Simulation summary

* Al₂As₂InSb (space group Imm2, no. 44): DFT-LDA (remark: without LO-TO splitting) highest optical phonon frequency at Γ 351 cm⁻¹
* Ga₃La (space group Pm3̄m, no. 221): MACE-MPA-0 (machine-learned potential) (remark: without LO-TO splitting) highest optical phonon frequency at Γ 160 cm⁻¹
* ordered Sc₀.₂₅Al₀.₇₅N (space group Pm3̄m, no. 221), under uniaxial strain of +1% in the [110] direction: PET-MAD-S 1.6 (machine-learned potential) (remark: without LO-TO splitting) highest optical phonon frequency at Γ 731 cm⁻¹
* B1 titanium monocarbide, under biaxial strain of -0.75% in the (001) plane: DFT (PBE) (remark: without LO-TO splitting) highest optical phonon frequency at Γ 534 cm⁻¹
* Hf₂N₆NbZr₃ (space group P3m1, no. 156): PET-OMAD-S (machine-learned potential) (remark: without LO-TO splitting) highest optical phonon frequency at Γ 637 cm⁻¹
* Hf2PbSi (space group Pmn21): PET-OMat-S (machine-learned potential) (remark: without LO-TO splitting) highest optical phonon frequency at Γ 350 cm⁻¹
* ordered Na₀.₇₅Li₀.₂₅Br (space group P4̄3m, no. 215): vdW-DF (remark: without LO-TO splitting) highest optical phonon frequency at Γ 281 cm⁻¹
* MnNi₂ (space group P3̄m1, no. 164): PET-OMat-S (machine-learned potential) (remark: without LO-TO splitting) highest optical phonon frequency at Γ 284 cm⁻¹
* LiInOTe (space group Pmm2), -1.5% biaxial strain in the (001) plane: DFT (r2SCAN) (remark: doubtful: it relaxed to a cell whose proportions differ from the given one's by over 8%; without LO-TO splitting) highest optical phonon frequency at Γ 441 cm⁻¹
* C₅GeSi₅Sn (space group R3, no. 146), under biaxial strain of +2% in the (0001) plane: DFT (PBE) (remark: without LO-TO splitting) highest optical phonon frequency at Γ 727 cm⁻¹
* hafnium germanate (HfGeO₄) (space group Cmmm, no. 65), under biaxial strain of -0.8% in the (010) plane: DFT (PBEsol) (remark: without LO-TO splitting) highest optical phonon frequency at Γ 818 cm⁻¹
* MoS₈TaW₂ (space group Pmm2, no. 25): GFN1-xTB (tight binding) (remark: without LO-TO splitting) highest optical phonon frequency at Γ 432 cm⁻¹
* trirutile magnesium tantalate: DFT (PBEsol) (remark: without LO-TO splitting) highest optical phonon frequency at Γ 878 cm⁻¹
* MoTe2, sheet, -1.6% uniaxial strain in its plane, at right angles to a shortest lattice vector: DFT (PBEsol) (remark: without LO-TO splitting) highest optical phonon frequency at Γ 296 cm⁻¹
* ordered In₀.₅Ga₀.₅Se, 2D sheet: PBEsol+D3 (remark: without LO-TO splitting) highest optical phonon frequency at Γ 276 cm⁻¹
* ordered Ge₀.₃₇₅Si₀.₆₂₅ (space group Amm2, no. 38), under uniaxial strain of -1.6% in the [010] direction: DFT-LDA (remark: without LO-TO splitting) highest optical phonon frequency at Γ 484 cm⁻¹
* ReSSe, 2D sheet: SevenNet-0 (machine-learned potential) (remark: without LO-TO splitting) highest optical phonon frequency at Γ 408 cm⁻¹
* GaZn₂Zr (space group P4/mmm, no. 123): DFT (PBEsol) (remark: without LO-TO splitting) highest optical phonon frequency at Γ 242 cm⁻¹
* ordered InAs₀.₂₅Sb₀.₇₅ (space group P4̄m2, no. 115): DFT (PBE) (remark: without LO-TO splitting) highest optical phonon frequency at Γ 184 cm⁻¹
* WMo2 (space group P-3m1), +2.4% biaxial strain in the (0001) plane: DFT (PBEsol) (remark: without LO-TO splitting) highest optical phonon frequency at Γ 221 cm⁻¹
* AsIn₆P₅ (space group P3m1, no. 156): PET-MAD-S 1.6 (machine-learned potential) (remark: without LO-TO splitting) highest optical phonon frequency at Γ 334 cm⁻¹
* Cu2AsF (space group P-4m2): revPBE (remark: without LO-TO splitting) highest optical phonon frequency at Γ 254 cm⁻¹
* ordered AlAs₀.₅P₀.₅ (space group P3m1, no. 156): DFT (PBEsol) (remark: without LO-TO splitting) highest optical phonon frequency at Γ 413 cm⁻¹
* NiCu2Zn (space group P4/mmm), +3% uniaxial strain along [001]: DFT (PBE) (remark: without LO-TO splitting) highest optical phonon frequency at Γ 244 cm⁻¹
* rocksalt magnesium sulphide, pressurized to 5 GPa: PBEsol+D3(BJ)-ATM (remark: without LO-TO splitting) highest optical phonon frequency at Γ 301 cm⁻¹ [lab value: MgS (Fm-3m) at ambient pressure: highest zone-centre phonon 240 cm⁻¹ (infrared spectroscopy)]
* zincblende gallium(III) phosphide (space group F4̄3m, no. 216), under biaxial strain of +1.6% in the (001) plane: GFN1-xTB (tight binding) (remark: without LO-TO splitting) highest optical phonon frequency at Γ 293 cm⁻¹ [lab value: unstrained GaP (zinc blende, F-43m): highest zone-centre phonon 367 cm⁻¹ (Raman spectroscopy)]
* Al₉Ni (space group P6̄m2, no. 187): EAM (force field) (remark: without LO-TO splitting) highest optical phonon frequency at Γ 291 cm⁻¹
* MoSSe (space group P6̄m2, no. 187): PBE+D3(BJ) (remark: without LO-TO splitting) highest optical phonon frequency at Γ 455 cm⁻¹ [lab value: MoSSe (Janus 2H-type monolayer, P3m1): highest zone-centre phonon 441 cm⁻¹ (monolayer, 298 K, Raman)]
* S₂Se₅Sn₇ (space group R3̄m, no. 166): MACE-MPA-0 (machine-learned potential) (remark: without LO-TO splitting) highest optical phonon frequency at Γ 205 cm⁻¹
* niobium monocarbide (NbC) (space group Fm3̄m, no. 225), lattice fixed to that of HfC: PET-OMat-S (machine-learned potential) (remark: without LO-TO splitting) highest optical phonon frequency at Γ 387 cm⁻¹ [lab value: unstrained NbC (Fm-3m): zone-centre TO phonon 17 THz (zone-centre optical mode, TO and LO not distinguished)]
* KNaTaNbO6 (space group Pmmm): DFT (PBEsol) (remark: without LO-TO splitting) highest optical phonon frequency at Γ 902 cm⁻¹
* AlGaP2 (space group P-4m2), -0.75% uniaxial strain along [110]: DFT-LDA (remark: without LO-TO splitting) highest optical phonon frequency at Γ 449 cm⁻¹